Computed values

delta′-Ti2N (I41/amd), (001) surface, 6.7 Å film by DFT (PBE) => surface energy 1.9 J/m²
hexagonal SrCuP (P6$_{3}$/mmc), neutral vacant phosphorus site, simulation box of 24 atoms by DFT (r2SCAN) => density of states within about 0.4 eV of the Fermi level 0.227 states/eV per atom
beta-moly disilicide, vanadium replacing molybdenum, 11.1% V substitution by DFT (r2SCAN) => calculated gap between filled and empty levels 0.000 eV
HfZr$_{3}$Se$_{4}$Te$_{4}$, 2D sheet by DFT (PBE) => work function 4.9 eV
tetragonal AgO (silver monoxide) (P4$_{2}$/mmc), ε$_{biaxial}$ = -0.8%, strain plane (001) by DFT (PBEsol) (remark: doubtful: the average over energy may be far from the value at the Fermi level itself, and can even change the other way) => density of states within about 0.4 eV of the Fermi level 0.489 states/eV per atom
rhombohedral InAlO$_{3}$ (R$\bar{3}$c) by DFT (PBE) => mean electron mass 0.24 electron masses
ilmenite-type MgGeO3 (R-3), (11-20) surface, 9.9 Å film by DFT (LDA) => calculated smallest direct gap 2.489 eV [experiment: bulk MgGeO3 (Pbca): optical gap 5.68 eV (polycrystal, 295 K, diffuse reflectance)]
InGa3N4 (Cm) by DFT (PBEsol) => volume 12 Å³ per atom